| crystal | symmetry | system | expt. | method | result |
|---|---|---|---|---|---|
| BaZn2As2 | P-3m1 | - | - | r²SCAN+rVV10 | bulk elastic modulus 60 GPa |
| YTeBr | Pnma | - | - | r²SCAN+rVV10 | bulk elastic modulus 41 GPa |
| PbMg11Te12 | P3m1 | - | - | G0W0 with spin-orbit coupling | calculated E_gap 2.43 eV |
| SrCaSiO4 | P21/c | (10-1) surface | - | r²SCAN+rVV10 | γ_surf 1.10 J/m2 |
| RbGaPo2 | C2/c | - | - | HSE06 | ΔE_f -0.66 eV atom⁻¹ |
| GeWO4 | Cmmm | - | - | HSE06 | ΔE_f -1.72 eV atom⁻¹ |
| beta-TlInS2 | - | - | band gap 2.28 eV (layered, fundamental absorption edge) | evGW0 | calculated E_gap 2.71 eV |
| LiTiO2 | I41/amd | - | - | r2SCAN | net magnetic moment μ 0.00 μB/atom |
| TiV4MoO9 | P321 | - | - | HSE06 | calculated minimum direct band gap 1.21 eV; density 5.27 g/cm3; decomposition energy ΔE_d (compound minus competing phases) 32 meV/atom |
| RbTi4N5 | R-3m | - | - | r2SCAN | net magnetic moment μ 0.00 μB/atom |
| Mo4FeCo3Si4 | Pm | - | - | r2SCAN | maximum local magnetic moment 2.20 μB; saturation magnetization 0.24 T; spin polarization ratio at the Fermi energy (absolute value) 8 %; magnetic energy difference ΔE = E_other − E_FM (lowest-energy other order) 6 meV per magnetic atom |
| ZrPt5Si | P4/mmm | - | - | r2SCAN | ΔE_f -1.01 eV atom⁻¹ |
| Cs6Li5AlAs2Te2Se2 | Ibam | - | - | r²SCAN+rVV10 | bulk elastic modulus 21 GPa |
| SrTa2Sb2O9 | R32 | - | - | r2SCAN | calculated E_gap 3.45 eV |
| AgBeAuO4 | Cmme | - | - | r2SCAN | r2SCAN electronic dielectric constant 8.17 |
| W9C4 | R32 | - | - | r2SCAN | bulk elastic modulus 352 GPa |
| Mn4Fe10Si4Bi5 | Cmmm | - | - | r2SCAN | net magnetic moment μ 1.66 μB/atom |
| Na5WSbSe8 | I-4m2 | - | - | PET-MAD corrected by r²SCAN+rVV10, by classical dynamics | Na diffusion activation energy E_a (2% of Na sites vacant, MD with a DFT-corrected MLIP) 0.17 eV; base-10 logarithm of the sodium tracer diffusivity D* (or its upper bound) at 600 K and 2% vacancies on the Na sublattice, by MD using a DFT-corrected machine-learning potential -4.96 cm²/s; log₁₀ σ_Na (ionic, 600 K, 2% of Na sites vacant, value or upper limit) -0.15 log₁₀ of S/cm |
| TiTa2Au2C2 | R-3m | (0001) surface plane | - | r2SCAN | electron work function 4.22 eV |
| TlLaO3 | P63cm | - | - | derived from HSE06, and from the study of doping limits (r²SCAN, against HSE06's band edges) | energy difference between the n-type and p-type doping limits 1.94 eV |
| half-Heusler MnNiSb | - | - | - | r2SCAN | ΔE_f -0.38 eV atom⁻¹ |
| Mg2TeSe | R3m | - | - | HSEsol | net magnetic moment μ 0.00 μB/atom |
| CoPt2 | R-3m | - | - | r2SCAN | cell volume per atom 14.2 Å3/atom |
| NaLiBe3O4 | P-1 | - | - | DD-RSH-CAM | calculated E_gap 10.02 eV |
| TaNb2O6 | P42/mnm | (102) surface plane | - | PBEsol | γ_surf 1.16 J/m2 |
| SrSn2Se5 | Cmcm | - | - | HSE06 | calculated E_gap 0.69 eV |
| Cu3PSe4 | I-42m | - | - | r2SCAN | net magnetic moment μ 0.00 μB/atom |
| HgCd2O3 | R-3m | - | - | DD-r²SCANH with spin-orbit coupling | calculated E_gap 1.77 eV |
| ScFe4Zn | P63mc | - | - | r2SCAN | net magnetic moment μ 1.52 μB/atom |
| Li17MnTiTa17O36 | Cm | - | - | HSEsol | calculated E_gap 2.42 eV |
| BaGa4O7 | P63/m | start: r²SCAN | - | GW (G0W0 from r²SCAN) | calculated E_gap 5.62 eV |
| HgBe2Te3 | Pmn21 | (010) surface plane | - | r²SCAN+rVV10 | γ_surf 0.29 J/m2 |